Calculated properties

Compound & Space group & System & observed & Method & Calculated band gap [eV] \\
\hline
cubic V$_{3}$Si & - & under biaxial strain of -3% in the (111) plane, other dimensions fixed & unstrained V3Si (Pm-3n): band gap = 0 eV (a metal, no gap) & DFT (PBE) & 0.00 \\
GeSi$_{3}$O$_{8}$ & Pmmm, orthorhombic & under biaxial strain of +2.4% in the (001) plane, other dimensions fixed & - & HSE06@PBE & 5.22 \\
ZnO & - & - & band gap = 3.4 eV (0 K) & DFT (PBEsol) & 0.70 \\
LaCuOSe & P4/nmm, tetragonal & ε$_{biax}$ = -2% in the (110) plane & unstrained LaCuOSe (P4/nmm): band gap = 2.8 eV (direct) & DFT (PBE) & 1.54 \\
YAlO$_{3}$ & R$\bar{3}$, rhombohedral & - & - & DFT (PBE) & 4.87 \\
Al4PSb3 & P-4m2 & +4.5% shear strain between [001] and [110] & - & HSE06@PBE & 1.27 \\
PbSnO$_{3}$ & Pm$\bar{3}$m, cubic & under 10 GPa pressure & PbSnO3 (Fd-3m) at ambient pressure: band gap = 2.8 eV (powder, UV-vis diffuse reflectance) & GW (G0W0 from PBE) & 3.57 \\
ScMo$_{2}$Cr & P2/m, monoclinic & ε$_{biax}$ = +2% in the (100) plane & - & DFT (PBEsol) & 0.00 \\
LaSbFe2O6 & R32 & - & - & DFT (PBEsol) & 0.00 \\
LiHg$_{3}$ & P6$_{3}$/mmc, hexagonal & - & band gap = 0 eV (DO_19, a metal, no gap) & WC & 0.00 \\
GeO$_{2}$ & Cc, monoclinic & ε$_{biax}$ = -0.75% in the (001) plane & unstrained GeO2 (amorphous): optical gap = 5.6 eV (absorption edge, fused glass) & DFT (PBE) & 3.35 \\
wurtzite MgTe & - & under 3 GPa pressure & MgTe (β, wurtzite, P63mc) at ambient pressure: band gap = 3.49 eV (direct) & PBE+D3(BJ)+SOC & 2.76 \\
In4ScAlN6 & P3m1 & - & - & HSE06 hybrid DFT & 1.72 \\
Ba2BiTaO6 & R-3 & -1% biaxial strain in the (0001) plane & Ba2BiTaO6 (R-3): band gap = 3.2 eV (film, 40 nm, optical absorption) & HSE06@PBE & 3.69 \\
Tl$_{2}$AgAsI$_{6}$ & Fm$\bar{3}$m, cubic & under 2 GPa pressure & - & HSE06@PBE & 0.71 \\
CaPd$_{2}$As$_{2}$ & I4/mmm, tetragonal & ε$_{biax}$ = -4.5% in the (001) plane & unstrained CaPd2As2 (I4/mmm): band gap = 0 eV (a metal, no gap) & DFT-LDA & 0.00 \\
Sb$_{2}$SeTe$_{2}$ & - & 2D slab, -1.5% in-plane biaxial strain & - & DFT (PBEsol) & 0.84 \\
Sc$_{2}$GaN$_{3}$ & P$\bar{3}$m1, trigonal & ε$_{biax}$ = -0.75% in the (0001) plane & - & HSE06 hybrid DFT & 1.92 \\
Zn2GeSiN4 & P21 & +4.5% biaxial strain in the (100) plane, other dimensions held & - & DFT (PBE) & 1.83 \\
Li$_{2}$TaNbO$_{6}$ & R3, rhombohedral & under 10 GPa pressure & - & HSE06@PBE & 5.88 \\
CsRbPtCl6 & F-43m & at 1.5 GPa & - & DFT (PBE) & 1.77 \\
Pb$_{2}$HfZrO$_{6}$ & P4/mmm, tetragonal & at the lattice parameters of Pb$_{2}$HfTiO$_{6}$ & - & optB88-vdW & 2.47 \\
Ti$_{2}$W$_{2}$AlC$_{3}$ & P3m1, trigonal & uniaxial [0001] strain of -1% & - & revPBE & 0.00 \\
AlN & - & under biaxial strain of -4.5% in the (11$\bar{2}$0) plane, other dimensions fixed & unstrained AlN (2H, P63mc): band gap = 6.2 eV (300 K) & GW (G0W0 from PBE) & 6.42 \\
cubic perovskite CsSrF$_{3}$ & - & - & - & WC & 6.40 \\
GaS & Fm$\bar{3}$m, cubic & - & GaS (β): band gap = 2.5 eV (indirect) & DFT (PBE) & 0.00 \\
Pb$_{2}$SnCd$_{2}$S$_{5}$ & R3m, rhombohedral & - & - & PW91 & 0.70 \\
CuSb$_{2}$GaTe$_{5}$ & P3m1, trigonal & ε$_{biax}$ = +1.2% in the (0001) plane & - & PBE+D3(BJ) & 0.00 \\
SbBN2 & P-6m2 & on the lattice of AlBN2 & - & rVV10 & 0.00 \\
K$_{2}$As$_{4}$S$_{7}$ & C2/c, monoclinic & at the lattice parameters of K$_{2}$Sb$_{4}$S$_{7}$ & - & HSE06@PBE & 2.41 \\
Sr2HfZrO6 & P4/mmm & at 4 GPa & - & PBE0@PBE & 6.12 \\
Sc$_{2}$O$_{2}$Se & I4/mmm, tetragonal & - & - & HSE06 hybrid DFT & 1.91 \\